Experimentally, Ni3Sn (P63/mmc) has a formation enthalpy of -93.8 kJ/mol. Calculations on Ni3Sn (space group No. 59) with r2SCAN yield an enthalpy of formation of -0.12 eV per atom.
Calculations on RaSr4Ti5O15 (space group No. 123) with r2SCAN yield an enthalpy of formation of -3.41 eV per atom.
Calculations on Na2Cu(CO3)(SO4) (space group No. 11) with r2SCAN yield an enthalpy of formation of -1.60 eV per atom.
Calculations on Sr2Ca6Ni (space group No. 225) with r2SCAN yield an enthalpy of formation of -0.01 eV per atom.
Experimentally, ZrS2 (P-3m1) has a formation enthalpy of -135.3 kcal/mol (298 K). With r2SCAN, we obtain for ZrS2 (zirconium(IV) sulfide) (space group No. 227) an enthalpy of formation of -1.78 eV per atom.
With r2SCAN, we obtain for LiGa2NbO6 (space group C2/c) an enthalpy of formation of -2.40 eV per atom.
With r2SCAN, we obtain for Ni2IrPt5 (space group Pbam) an enthalpy of formation of -0.05 eV per atom.
With r2SCAN+rVV10, we obtain for CsTlCaCl6 (space group No. 149) an enthalpy of formation of -1.88 eV per atom.
With r2SCAN, we obtain for Hf2ZrIrAg2Al3 (space group No. 38) an enthalpy of formation of -0.50 eV per atom.
Calculations on Ag2Au7Zn2 (space group No. 2) with r2SCAN yield an enthalpy of formation of -0.07 eV per atom.
With r2SCAN, we obtain for PaMo6S8 (space group No. 148) an enthalpy of formation of -1.02 eV per atom.
With r2SCAN, we obtain for SrCuZn2 (space group No. 160) an enthalpy of formation of -0.21 eV per atom.
With r2SCAN, we obtain for CaCoNiAs2 (space group No. 119) an enthalpy of formation of -0.66 eV per atom.
Calculations on Ba2Pd4AgIn3 (space group No. 115) with r2SCAN yield an enthalpy of formation of -0.59 eV per atom.
Calculations on Hf2Co2In (space group No. 71) with r2SCAN yield an enthalpy of formation of -0.23 eV per atom.
Calculations on Ba2CeUSe6 (space group No. 14) with r2SCAN+rVV10 yield an enthalpy of formation of -2.01 eV per atom.
Calculations on LaBiSe3 (space group No. 11) with r2SCAN+rVV10 yield an enthalpy of formation of -1.35 eV per atom.
With r2SCAN, we obtain for Mo2CoB2 (space group No. 127) an enthalpy of formation of -0.38 eV per atom.
With r2SCAN, we obtain for MgPtAl4 (space group No. 63) an enthalpy of formation of -0.47 eV per atom.
With r2SCAN+U, we obtain for CeGaSn2Cl8 (space group P-1) an enthalpy of formation of -1.54 eV per atom.
Calculations on C7H6K3N3O4PbS3 (space group No. 11) with r2SCAN+rVV10 yield an enthalpy of formation of -0.65 eV per atom.
With r2SCAN, we obtain for CoPt6Cu (space group No. 225) an enthalpy of formation of -0.13 eV per atom.
Calculations on Cu5As (space group No. 65) with r2SCAN yield an enthalpy of formation of 0.03 eV per atom.
Calculations on Zr5Ge2As (space group I4/mcm) with r2SCAN yield an enthalpy of formation of -0.91 eV per atom.
Calculations on TcI3Cl (space group No. 12) with r2SCAN+rVV10 yield an enthalpy of formation of -0.38 eV per atom.
With r2SCAN, we obtain for Ca3Cd3PdO8 (space group R-3m) an enthalpy of formation of -1.94 eV per atom.
With r2SCAN+rVV10, we obtain for BaPtAs2 (space group No. 8) an enthalpy of formation of -0.90 eV per atom.
With r2SCAN, we obtain for BaInSn3 (space group No. 63) an enthalpy of formation of -0.40 eV per atom.
Calculations on Co4Si (space group No. 2) with r2SCAN yield an enthalpy of formation of -0.12 eV per atom.
With r2SCAN, we obtain for Hf3Zn2Ga2 (space group No. 71) an enthalpy of formation of -0.43 eV per atom.
With r2SCAN, we obtain for MgIrBi (space group No. 216) an enthalpy of formation of -0.19 eV per atom.
With r2SCAN+U, we obtain for Na2Co(CO3)(SO4) (space group No. 4) an enthalpy of formation of -1.78 eV per atom.